First-principles data

| Crystal | Symmetry | Case | Method | Result | measured |
|---|---|---|---|---|---|
| zinc-blende GaN | F-43m | - | AM05 | Hill-averaged shear modulus GH 108.0 GPa; E_Hill 271.6 GPa; E − EWZ 6.32 meV/atom; Poisson's ratio νH in the Hill approximation 0.257; HV (empirical estimate) 16.31 GPa | Knoop hardness 1830 kgf/mm² (zincblende); GaN (F-43m): Young's modulus 293 GPa (film, Berkovich nanoindentation); GaN (P63mc): shear modulus 118 GPa, Poisson's ratio 0.183 (298 K) |
| ZnP4 | P21/c | on the lattice of CdP4 | SevenNet-l3i5 (machine-learned potential) | Hill-averaged shear modulus GH 12.18 GPa; E_Hill 31.34 GPa; Poisson's ratio νH in the Hill approximation 0.287; aggregate compressional wave velocity VP 3.690 km/s; transverse elastic wave velocity in the polycrystal 2.018 km/s; Debye temperature from elastic wave velocities 242.7 K | - |
| Cd3Hg2S4Se | R3m | - | PET-OMat-S (machine-learned potential) | Hill-averaged shear modulus GH 16.46 GPa; E_Hill 44.44 GPa; elastic constant C11 76.50 GPa; elastic constant C12 37.97 GPa; elastic constant C13 33.01 GPa; elastic constant C33 82.69 GPa | - |
| PNbO4 | Cmmm | - | SevenNet-l3i5 (machine-learned potential) | Hill-averaged shear modulus GH 100.5 GPa; E_Hill 270.4 GPa | - |